| crystal | symmetry | system | functional | magnetic moment [Bohr magnetons per atom] | measured |
|---|---|---|---|---|---|
| K2VCl3F | Immm | spins alternating (001) planes | HSE06 | 0.00 | - |
| Sn4Ru6Pd | P3m1, no. 156 | at 3 GPa | vdW-DF2 | 0.22 | - |
| CoCsCl3 | P63/mmc, no. 194 | +1.5% isotropic strain within the (0001) plane | LDA | 0.60 | - |
| MnO4 | P2/m, no. 10 | ferromagnetically ordered | HSE06+D3(BJ) | 0.20 | - |
| beta-oxygen (O) | - | - | HSE06+D3(BJ) | 1.00 | - |
| Ga3Co4Cr | P4/mmm, no. 123 | at 8 GPa | HSE06 | 0.66 | CoCr0.25Ga0.75 (alloy) at ambient pressure: saturation moment per atom = 0.35 μB (0 K, quenched, bulk magnetic measurements) |
| NiPt5Fe4 | P4/mmm, no. 123 | at 3 GPa | optPBE-vdW | 1.38 | - |
| Ga2Fe3Re3 | Pmmm, no. 47 | with the lattice vectors of Mn3Fe3Ga2 | PBEsol | 0.69 | - |
| CrTe2 | C2/m, no. 12 | magnetic ordering: UUD | LDA | 0.26 | CrTe2 (P-3m1): saturation moment per atom = 0.7 μB (magnetisation) |
| NiCo5Ir | Cmcm, no. 63 | - | PBEsol | 1.16 | - |
| Mn2GeSe4 | I-42m, no. 121 | - | LDA | 0.00 | - |
| FePd4Ni4 | I4/mmm | +1.5% biaxial strain in the (110) plane | BEEF-vdW | 0.78 | - |